First-principles data

SevenNet-0 (machine-learned potential) gives tetragonal strontium copper oxide SrCu2O4 (I4_1/a, No. 88) a volume of 12.4 Å³ per atom. PET-OMat-S (machine-learned potential) gives Li3Y3AgCuZn (P-6) a lowest optical phonon at the zone centre (negative if imaginary) of 69.23 cm⁻¹. DFT (PBEsol) predicts that monoclinic TiNbPt10 intermetallic (C2/m, No. 12) has a calculated band gap of 0.00 eV. rVV10 predicts that C2H8ClNOGe (P-1) (at 3 GPa) has a volume of 9.1 Å³ per atom. r2SCAN meta-GGA predicts that orthorhombic ScGa intermetallic (Pnma, No. 62) has an elastic Debye temperature of 416.0 K. DFT-LDA predicts that YCl3 (Pmmn) has a calculated smallest direct gap of 3.098 eV. HSE06 hybrid DFT gives orthorhombic AsCMo3 (Cmcm, No. 63) (ε_biax = +0.5% in the (001) plane) a volume of 13.4 Å³ per atom. RS-DDH predicts that rhombohedral magnesium lanthanum hafnium oxide MgLa2HfO6 (R-3, No. 148) (lattice parameters set to MgLa2GeO6 values) has a calculated smallest direct gap of 6.915 eV. r2SCAN meta-GGA gives Sc2RuRhCo4C2 (I4/mmm) a magnetic moment of 0.43 μB per atom. DFT (PBEsol) predicts that Hf4Rh4Sb3As (P-43m) has a lowest optical phonon at the zone centre (negative if imaginary) of 104.7 cm⁻¹. HSE06 hybrid DFT predicts that cubic cobalt aluminum silicide Co2AlSi (Fm-3m, No. 225) (↑↓↑↓ spin stacking of (001) planes) has a volume of 10.9 Å³ per atom. PET-OMat-S (machine-learned potential) predicts that tetragonal MnCo2Al intermetallic (P4/mmm, No. 123) has a formation energy of -0.35 eV per atom. Experiment gives MnCo2Al (alloy, Pm-3m) a formation enthalpy of -110.4 kJ/mol (298 K, high-temperature direct synthesis calorimetry). HSE06 hybrid DFT gives HfOs4Zn2Ge (P4/mmm) a calculated band gap of 0.00 eV. r2SCAN meta-GGA gives orthorhombic Bi (Pnma, No. 62) (remark: doubtful) a density of states within about 0.4 eV of the Fermi level of 0.475 states/eV per atom. CHGNet 0.3.0 (machine-learned potential) predicts that monoclinic TaNiPt intermetallic (C2/m, No. 12) (ε_biax = +1% in the (001) plane) has an energy relative to the unstrained cell of 1.148 meV/atom and a mean in-plane stress, positive in tension of 1.206 GPa. DFT (PBEsol) gives orthorhombic FeNi intermetallic (Pmma, No. 51) a density of states within about 0.2 eV of the Fermi level of 0.865 states/eV per atom, a mean Fermi velocity of 2.888 10⁵ m/s, a spin polarisation near the Fermi level of -54.86 %, a largest spin moment on one atom of 2.518 μB, a magnetocrystalline anisotropy (positive for an easy axis) of 0.026 meV/atom and a magnetocrystalline anisotropy per volume (positive for an easy axis) of 0.389 MJ/m³. Experimentally, Fe0.5Ni0.5 (alloy, Fm-3m) has an ordered moment of 2.6 μB (for Fe, neutron diffraction and magnetometry). Experimentally, FeNi (L1_0, P4/mmm) has a magnetic anisotropy constant of 1.3 MJ/m³ (298 K). GW (G0W0 from r²SCAN) gives triclinic F2PdSSe5 (P1, No. 1) a calculated smallest direct gap of 2.075 eV. HSE06 hybrid DFT gives SrLi2Pt (Cmcm) a density of states within about 0.2 eV of the Fermi level of 0.267 states/eV per atom. DFT (PBEsol) predicts that Ta2Re7 (P-3m1) has a lowest optical phonon at the zone centre (negative if imaginary) of 75.46 cm⁻¹. r2SCAN meta-GGA gives rhombohedral BCdCl2CsO3Zn (R3, No. 146) (under 1 GPa pressure) a volume of 24.1 Å³ per atom. rVV10 gives Ti2MoTe6 (C2/m) a spin polarisation near the Fermi level of -5.79 % and a largest spin moment on one atom of 0.640 μB. DFT (PBEsol) gives cubic GeMg2S4 (Fd-3m, No. 227) a bulk modulus of 76 GPa. vdW-DF3-opt1 predicts that CsNa2As (R3m) (remark: doubtful: it includes the strain energy of another functional's geometry) has a formation energy of -0.40 eV per atom. HSE06 hybrid DFT gives rhombohedral strontium lanthanum tantalum oxide Sr2LaTaO6 (R-3, No. 148) a density of 6.456 g/cm³, a mean distance to the nearest neighbour of 2.137 Å, a lattice constant a of 6.052 Å, a lattice constant c of 14.38 Å and a mean distance from the Sr site to its 3 nearest neighbours of 2.498 Å. TM predicts that orthorhombic magnesium zinc arsenide Mg2ZnAs2 (Ibam, No. 72) has a volume of 19.2 Å³ per atom. DFT (PBEsol) predicts that tetragonal hafnium niobium chromium nitride HfNb5CrN7 (I4mm, No. 107) has a volume of 10.4 Å³ per atom. r²SCAN+rVV10 predicts that ScHfAu4Si2 (Amm2) has a volume of 17.2 Å³ per atom. DFT-LDA gives orthorhombic O6SSb2 (Ccce, No. 68) an electron effective mass of 0.66 electron masses. HSEsol gives tetragonal BrCoLaNb2O7 (P4/mmm, No. 123) a largest spin moment on one atom of 2.691 μB. PET-OMat-S (machine-learned potential) gives trigonal Fe7Al2 intermetallic (P-3m1, No. 164) (under 2.5 GPa pressure) a volume of 11.6 Å³ per atom. DFT (PBEsol) gives tetragonal niobium selenide Nb5Se4 (I4/m, No. 87) (lattice parameters set to Hf5Se4 values) a density of states within about 0.2 eV of the Fermi level of 0.556 states/eV per atom, a shear modulus (Hill average) of 47.29 GPa, a Young's modulus (Hill average) of 112.7 GPa, an elastic constant C11 of 109.3 GPa, an elastic constant C12 of 46.60 GPa and an elastic constant C13 of 24.70 GPa. SCAN gives Pd3Pb4 (R-3m) (on the lattice of Pd3Sn4) a density of states within about 0.2 eV of the Fermi level of 0.368 states/eV per atom.